Q: What does optB88-vdW give for cubic WV2 [Fd-3m, cubic] (on the lattice of TaV2)?
A: The calculated band gap is 0.00 eV.

Q: What does GGA-PBE give for Lu2InN3 [P-3m1]?
A: The calculated band gap is 1.24 eV.

Task: estimate the HSE06@PBE result for TlO4Cl [F-43m].
Answer: calculated band gap 6.42 eV

Q: What does GGA-PBEsol give for wurtzite ZnO [P63mc] (-2.4% biaxial strain in the (0001) plane)?
A: The calculated band gap is 0.68 eV.
Experiment gives unstrained ZnO (P63mc) a band gap of 3.2 eV (300 K).

Task: estimate the rev-vdW-DF2 result for L21 ScPd2In.
Answer: calculated band gap 0.00 eV

Q: What does HSEsol give for CoSbS [P213]?
A: The calculated band gap is 1.30 eV.
As measured, CoSbS (pararammelsbergite type, Pbca) has a band gap of 0.5 eV (thermal gap, from data above 600 K, resistivity vs temperature).

Task: estimate the DFT-LDA result for zinc-blende Si0.5Ge0.5 (at 2 GPa).
Answer: calculated band gap 0.46 eV
Measurements on Si0.5Ge0.5 (alloy, amorphous) find an optical gap of 1.43 eV (film, hydrogenated a-Si,Ge:H, about 50 at.% Ge, magnetron sputtered, Tauc plot).

Q: What does PBE+D4 give for fluorite-type AuGa2 (+1.5% uniaxial strain along [001])?
A: The calculated band gap is 0.00 eV.
Experimentally, unstrained AuGa2 (CaF2 type, Fm-3m) has a band gap of 0 eV (a metal, no gap).

Q: What does DFT-LDA give for zinc-blende HfC?
A: The calculated band gap is 0.20 eV.

Q: What does HSEsol give for tetragonal ordered AlP0.5As0.5 [P-4m2, tetragonal] (+4.5% biaxial strain in the (001) plane, other dimensions held)?
A: The calculated band gap is 1.94 eV.

Task: estimate the GW (G0W0 from PBE) result for 3C-SiC [F-43m, cubic] (+2% uniaxial strain along [110], other dimensions held).
Answer: calculated band gap 2.08 eV
In experiments on unstrained SiC (3C, F-43m), the band gap is 2.2 eV (bulk).

Q: What does GGA-PBEsol give for tetragonal CdZn2Te3 [I-4m2, tetragonal]?
A: The calculated band gap is 0.94 eV.

Q: What does GGA-PBEsol give for B2PSb [P-4m2] (at 2 GPa)?
A: The calculated band gap is 0.46 eV.

Q: What does GGA-PBEsol give for CdTe (at 4 GPa)?
A: The calculated band gap is 0.91 eV.
Experimentally, CdTe (F-43m) at ambient pressure has a band gap of 1.44 eV.

Q: What does HSE06@PBE give for LiF (at 6 GPa)?
A: The calculated band gap is 12.09 eV.
Measurements on LiF (Fm-3m) at ambient pressure find a band gap of 13.6 eV (direct, at zone centre).

Q: What does PBE0 give for cubic diamond (C) (-0.8% uniaxial strain along [001])?
A: The calculated band gap is 5.84 eV.
As measured, unstrained C (diamond, Fd-3m) has a band gap of 5.4 eV (298 K).

Q: What does HSE06@PBE give for tetragonal B2AsSb [P-4m2, tetragonal] (+2% biaxial strain in the (100) plane)?
A: The calculated band gap is 1.23 eV.

Q: What does rSCAN give for TaSi2C3 [I-4m2]?
A: The calculated band gap is 0.00 eV.

Q: What does LDA (VWN) give for orthorhombic InBr [Cmcm, orthorhombic]?
A: The calculated band gap is 0.66 eV.
In experiments on InBr (Cmcm), the band gap is 2.13 eV (an indirect exciton gap, at 2 K, by wavelength-modulated absorption, on a single crystal).

Q: What does WC give for LiTlO2 [I41/amd] (on the lattice of LiScO2)?
A: The calculated band gap is 0.00 eV.

Task: estimate the GW (G0W0 from PBE) result for wurtzite MgSe [P63mc].
Answer: calculated band gap 4.14 eV
Measurements on MgSe (zinc blende, F-43m) find a band gap of 4.05 eV (300 K).

Q: What does DFT-LDA give for orthorhombic B2NP [Amm2, orthorhombic] (-3% uniaxial strain along [100])?
A: The calculated band gap is 0.00 eV.

Task: estimate the PBE0@PBE result for KLiTe [P4/nmm].
Answer: calculated band gap 4.03 eV

Q: What does HSEsol give for delafossite CuGaO2?
A: The calculated band gap is 2.40 eV.
As measured, it has a band gap of 2.55 eV (powder, optical absorption).